DFT results

At the DFT-r2SCAN level, Pb4GeSi7 (space group P3m1) (under 8 GPa pressure) shows a volumetric strain of -11.23 %.

At the DFT-HSE06 level, ZrS (space group P4/nmm) (under biaxial strain of +1.5% in the (110) plane) shows a density of electronic states g(E) within roughly 0.2 eV on either side of the Fermi level of 0.494 states/eV per atom.

At the DFT-HSE06 level, Ru4PtGa5 (space group P4/mmm) shows a C33 of 372.0 GPa, a C44 of 92.32 GPa, a ν_VRH of 0.312, a longitudinal acoustic velocity (polycrystalline average) of 5.499 km/s, a vt (polycrystal) of 2.875 km/s and a Debye temperature ΘD from the average sound velocity of 400.7 K.

At the DFT-PBEsol level, Sn7SSe4Te2 (space group R-3m) shows an average volume per atom of 27.2 A^3/atom.

According to DFT-PBEsol, La4In5Se13 (space group Pbam) (on the lattice of La4In5S13) has an incompressibility of 104 GPa.

According to DFT-PBEsol, TiCo2Sn (space group P4/mmm) (under biaxial strain of -1% in the (001) plane) has a density of electronic states g(E) within roughly 0.2 eV on either side of the Fermi level of 0.808 states/eV per atom, a mean Fermi speed of 1.937 10⁵ m/s, a spin polarization ratio near the Fermi energy of -29.90 %, a largest local magnetic moment (spin contribution) of 0.723 μB, an elastic strain energy of 2.571 meV/atom and a mean in-plane stress σ∥ (positive = tensile) of -3.042 GPa. Experimentally, unstrained TiCo2Sn (Fm-3m) has an ordered moment of 1.03 μB (for Co, Moment per Co).

At the r²SCAN-L level, CuGePSe (space group R3m) shows a density of electronic states g(E) within roughly 0.2 eV on either side of the Fermi level of 0.151 states/eV per atom and a mean Fermi speed of 3.733 10⁵ m/s.

At the sX-LDA level, Al3B2Sb5 (space group I-4m2) (under biaxial strain of -3% in the (001) plane) shows a theoretical lowest direct band-gap energy E_dir of 0.510 eV.